{"formula": "dimorphite (tetraarsenic trisulfide)", "sg": "Pnma, no. 62", "experiment": "bulk modulus 17 GPa (dimorphite, static compression)", "xc": "vdW-DF-cx", "bulk modulus [GPa]": 10}
{"formula": "monoclinic Ba(N3)2 (barium azide)", "sg": "P2_1/m, no. 11", "xc": "r2SCAN+D4", "volume [Å³/atom]": 16.1}
{"formula": "δ-yttrium sulfide", "sg": "P2_1/m, no. 11", "xc": "DFT (PBE)", "lattice constant a [Å]": 10.210, "lattice constant b [Å]": 4.041, "lattice constant c [Å]": 17.669, "cell angle β [degrees]": 98.62}
{"formula": "vysotskite (PdS)", "sg": "P42/m", "experiment": "volume 17.08 Å³/atom (diffraction)", "xc": "DFT (PBEsol)", "volume [Å³/atom]": 16.9}
{"formula": "red bronze KMo3O9", "xc": "r2SCAN+U", "lattice constant a [Å]": 14.634, "lattice constant b [Å]": 7.666, "lattice constant c [Å]": 6.409, "cell angle β [degrees]": 92.40}
{"formula": "half-Heusler zirconium nickel tin", "sg": "F-43m, no. 216", "case": "at the r²SCAN equilibrium geometry", "experiment": "band gap 0.5 eV (half-Heusler, single crystal, angle-resolved photoemission spectroscopy)", "xc": "CAM-B3LYP", "calculated band gap [eV]": 2.60}
{"formula": "phenacite-type zinc germanate", "xc": "r2SCAN0", "formation energy [eV/atom]": -1.82}
{"formula": "HgF", "sg": "I4/mmm", "experiment": "formation enthalpy -485 kJ/mol for Hg2F2 (298 K)", "xc": "vdW-DF2", "formation energy [eV/atom]": -1.22}
{"formula": "In2Te3", "sg": "Imm2", "experiment": "In2Te3 (F-43m): band gap 1.0 eV (298 K)", "xc": "r2SCANh", "calculated band gap [eV]": 1.06}
{"formula": "orthorhombic ZnSb", "sg": "Pbca", "experiment": "formation enthalpy -4.552 kcal/mol, or -0.0987 eV/atom (298 K)", "xc": "DFT (PBEsol)", "formation energy [eV/atom]": 0.00}
{"formula": "tetragonal UB4 (uranium tetraboride)", "sg": "P4/mbm, no. 127", "xc": "optB88-vdW", "spin moment of U [μB]": 0.00}
{"formula": "triclinic NbBr5 (niobium pentabromide)", "sg": "P-1, no. 2", "case": "r2SCAN+rVV10 optimized structure", "xc": "CAM-B3LYP", "calculated least direct gap [eV]": 5.25}
{"formula": "Cu3Au-type Pd3Sn", "xc": "r2SCANh", "formation energy [eV/atom]": -0.56}
{"formula": "NdGaO3", "sg": "Pnma", "experiment": "a = 5.498 Å (295 K, X-ray Bond method, on the paper's own axes)", "xc": "r2SCAN meta-GGA", "lattice constant a [Å]": 5.527, "lattice constant b [Å]": 7.731, "lattice constant c [Å]": 5.434}
{"formula": "Cr2N", "sg": "P-31m", "xc": "r2SCAN meta-GGA", "spin moment of Cr [μB]": 1.99}
{"formula": "monoclinic InSb2Se4Br", "sg": "C2/m, no. 12", "case": "r2SCAN+rVV10 optimized structure", "experiment": "band gap 1.35 eV (UV-vis diffuse reflectance)", "xc": "G₀W₀@r2SCAN", "calculated least direct gap [eV]": 1.79}